Calculated properties

According to SevenNet-l3i5 (machine-learned potential), V(N)^{0} (site 3 of 4) in YSc2N3 (P2/m) (24-atom cell, from the pure elements) has a defect formation energy of 3.26 eV.
According to GGA-PBE, YSc2F9 (P-3m1) has a static permittivity of 7.8.
According to GGA-PBEsol, V(S)^{0} in La2O2S (C2/m) (under +1.2% of biaxial strain in the (10-10) plane, 30-atom cell) has a calculated widest gap near the Fermi level of 2.485 eV and a calculated gap between filled and empty levels of 0.289 eV.
According to RPBE, monoclinic CuF2 (0 0 1) (P2_1/c) (9.4 Å film) has a work function of 7.11 eV.
At the GGA-PBE level, AgBiS2 (11-20) (R-3m) (8.1 Å film) shows an ionization potential of 4.78 eV.
At the vdW-DF-cx level, the (001) surface of GeSiO4 (P21/c) (7.1 Å film) shows an electron affinity of 4.22 eV.
At the GGA-PBEsol level, the (110) surface of Si3C (Imm2) (12.9 Å film) shows a density of states within about 0.2 eV of the Fermi level of 0.156 states/eV per atom.
As measured, LiNbO3 (R3c) has a C44 of 60.1 GPa (trigonal, single crystal, 293 K, ultrasonic), a Poisson's ratio of 0.261 (trigonal, single crystal, 298 K, Hill average of single-crystal constants, adiabatic, ultrasonic pulse), a longitudinal speed of sound of 6.57 km/s (acoustic velocity for backward Brillouin scattering), a transverse speed of sound of 3600 m/s, or 3.6 km/s (single crystal, quasi-shear wave, about 5 deg from Z axis in Y-Z plane) and a Debye temperature of 503 K (diffraction, niobium-rich crystal, X-ray Debye-Waller factor). At the MACE-MPA-0+D3(BJ) (machine-learned potential) level, rhombohedral LiNbO3 (R3c) shows an elastic constant C44 of 42.75 GPa, a Poisson's ratio (Hill average) of 0.285, a longitudinal speed of sound in a polycrystal of 6.158 km/s, a transverse speed of sound in a polycrystal of 3.376 km/s and an elastic Debye temperature of 506.8 K.
According to GGA-PBEsol, V(Si)^{0} (site 2 of 3) in SiC (C2) (30-atom cell) has a density of states within about 0.4 eV of the Fermi level of 0.134 states/eV per atom.
According to GGA-PBE, F(i)^{0} in ordered Sc0.875In0.125N (Cmmm) (32-atom cell, from the pure elements) has a defect formation energy of 1.34 eV.
According to HSE06@PBE, ordered Mg0.5Zn0.5O (11-20) (P3m1) (4.9 Å film) has an electron affinity of 3.25 eV.
At the PET-OMat-S (machine-learned potential) level, a neutral B vacancy in zinc-blende BP (F-43m) (54-atom cell, B-rich) shows a defect formation energy of 3.67 eV.
As measured, bulk GeSe2 (amorphous) has an optical gap of 2.24 eV (298 K, approximate). At the LDA (VWN) level, a two-dimensional crystal of GeSe2 (P-3m1) (1 layer) shows a calculated band gap of 0.00 eV.
Experiment gives Si0.5Ge0.5 (alloy, amorphous) an optical gap of 1.45 eV (film, hydrogenated a-Si,Ge:H, about 50 at.% Ge, glow discharge, Tauc plot). At the r²SCAN level, zinc blende Si0.5Ge0.5 (1 1 0) (15.9 Å film, hydrogen-capped) shows a calculated band gap of 1.15 eV.
According to GGA-PBE, vanadium substituting for zirconium in AlZr (P-6m2) (1 in 18) has a density of states within about 0.4 eV of the Fermi level of 1.002 states/eV per atom.
According to PET-OMat-S (machine-learned potential), Sn6Ge3PbSi2 (C2) has a bulk modulus of 42 GPa.
According to GGA-PBE, a two-dimensional crystal of Mg4CaZnCl12 (remark: doubtful: it includes the strain energy of another functional's geometry) has an energy of mixing from Mg2CaCl6 and Mg2ZnCl6 as such sheets of 1.291 meV/atom.
At the r2SCAN+rVV10 level, PtSSe (P-3m1) (remark: doubtful: it relaxed to a cell whose proportions differ from the given one's by over 8%) shows a density of states within about 0.4 eV of the Fermi level of 0.095 states/eV per atom.
According to RPBE, modified-fluorite RuO2 (0 0 1) (4.8 Å film) (remark: doubtful: it includes the strain energy of another functional's geometry) has a surface energy of 1.23 J/m².
According to r2SCAN+rVV10, Sb(Bi) (site 2 of 2) in YScPt2Bi2 (P-4m2) (1 in 8) has a substitution energy of -0.70 eV.
At the SCAN level, Cd(Ga) (site 3 of 4) in Ga3PAs2 (Cm) (5.56% Cd) shows a calculated widest gap near the Fermi level of 0.956 eV and a calculated gap between filled and empty levels of 0.000 eV.
At the r²SCAN level, TiRuNiAl (P4mm) shows a density of states within about 0.2 eV of the Fermi level of 0.324 states/eV per atom and a mean Fermi velocity of 4.185 10⁵ m/s.
Measurements on ScN (Fm-3m) find a formation enthalpy of -1.63 eV/atom (298 K). According to SevenNet-0 (machine-learned potential), rock-salt ScN (Fm-3m) has an energy of formation of -1.95 eV per atom.
In the lab, GaAl3N4 (alloy, P63mc) shows a band gap of 5.2 eV (film, doped, 295 K, photoluminescence). According to HSE06@PBE, the (010) surface of GaAl3N4 (Cm) (4.7 Å film) has a calculated smallest direct gap of 3.054 eV.